First-principles data

Q: What does PBE+D3(BJ) give for a sheet of alpha-SnO (space group P4/nmm) (2 layers)?
A: The mean distance to the closest neighbouring atom is 2.244 Å, the z_max − z_min of the atomic positions is 7.163 Å and the average spacing between neighboring layers is 4.813 Å.

Task: estimate the BLYP result for the ordered Sn0.5Ge0.5O2(010) surface (space group Cmmm) (13.1-Å-thick slab).
Answer: computed Eg^dir 0.889 eV

Task: estimate the r²SCAN result for the ZnGeN2(010) surface (space group P21/c) (9.6-Å-thick slab).
Answer: computed E_gap 1.8 eV
Measurements on bulk ZnGeN2 (orthorhombic, Pna21) find a band gap of 3.3 eV (direct).

Q: What does SevenNet-0 (machine-learned potential) give for Si3GeSn2 (space group P3m1)?
A: The formation energy is 0.1 eV atom⁻¹.

Task: estimate the Tersoff (force field) result for zinc blende Si0.5Ge0.5.
Answer: highest Γ-point phonon frequency of the simulation cell 446.5 cm^-1 and mixing energy relative to Ge and Si in the Fd-3m structure 8.959 meV atom⁻¹

Q: What does PBE give for ordered Hf0.5Ti0.5S2 (space group Pc)?
A: The Hf–neighbour distance averaged over the 7 closest atoms is 2.598 Å.

Q: What does HSE06@PBE give for a two-dimensional structure of ordered W0.5Mo0.5S2 (space group C2/m) (4L)?
A: The computed Eg^dir is 2.030 eV.
In the lab, bulk W0.5Mo0.5S2 (alloy, P63/mmc) shows a smallest direct gap of 1.86 eV (300 K, A exciton transition energy, exciton binding not added).

Q: What does PBEsol give for the Ti5ZrN6(100) surface (space group C2/m) (6.4-Å-thick slab)?
A: The WF is 3.1 eV.

Q: What does LDA give for the ordered Ga0.75Al0.25As(11-20) surface (space group R3m) (4.0-Å-thick slab) (remark: doubtful: it includes the strain energy of another functional's geometry)?
A: The surface energy γ is 0.7 J/m².

Task: estimate the PBEsol result for Y2TiAlN4 (space group P-42m).
Answer: ρ 4.512 g/cm3, mean distance to the closest neighbouring atom 2.036 Å, length of lattice vector a 4.850 Å, c 4.830 Å, Y–neighbour distance averaged over the 4 closest atoms 2.243 Å and Ti–neighbour distance averaged over the 4 closest atoms 1.973 Å

Q: What does PBEsol give for marcasite-type RuAs2 (space group Pnnm)?
A: The length of lattice vector a is 5.432 Å, the unit cell dimension b is 6.171 Å and the c is 2.967 Å.
Measurements on it find a = 5.41, b = 6.17 Å (on the paper's own axes).

Task: estimate the PBE+D3(BJ) result for a neutral Bi-on-Sb antisite (site 2 of 3) in BiSb3Te6 (space group Cm) (30-atom cell, from the pure elements).
Answer: defect formation energy -0.2 eV